DFT results

monoclinic ordered Hf0.5Zr0.5O2 (001) (P2_1/m) (14.3 Å thick) was studied in revPBE (remark: doubtful: the cells may differ in a second way, such as a distortion that only some of them made, so their differences needn't come from the stated change), where its computed band gap equals 3.57 eV.
Within GLLB-SC, tetragonal C1 O2 Ti2 (I-4m2) is found to have a computed band gap of 1.95 eV.
IrCo (P63/mmc) was studied in GGA-PBE (remark: not the ground state), where its computed band gap equals 0.00 eV.
Experimentally, bulk Cu2O (cuprite, Pn-3m) has a band gap of 2.17 eV. Within GGA-PBE, cuprite Cu2O (111) (10.0 Å thick) is found to have a computed band gap of 0.49 eV.
When bulk As (Cmce) is measured, the band gap is 0.29 eV (quoted from a scanning tunnelling study). A sheet of As (Cmce) (3 layers) was studied in PBE+D3(BJ), where its computed band gap equals 0.00 eV.
rhombohedral ordered Cd0.5Hg0.5Se0.25Te0.75 (11-20) (R3m) (11.6 Å thick) was studied in GGA-PBE, where its computed band gap equals 0.61 eV.
Measurements on Al0.25Ga0.25In0.5P (alloy, F-43m) find a band gap of 2.25 eV (disordered alloy, at direct-indirect crossover composition). Within GW (G0W0@PBE), AlIn2GaP4 (P-42m) is found to have a computed band gap of 1.88 eV.
In experiments on Si0.5Ge0.5 (alloy, amorphous), the optical gap is 1.45 eV (film, hydrogenated a-Si,Ge:H, about 50 at.% Ge, glow discharge, Tauc plot). Within HSE, orthorhombic ordered Si0.5Ge0.5 (010) (Amm2) (d_slab = 9.9 Å, hydrogen termination) is found to have a computed band gap of 1.67 eV.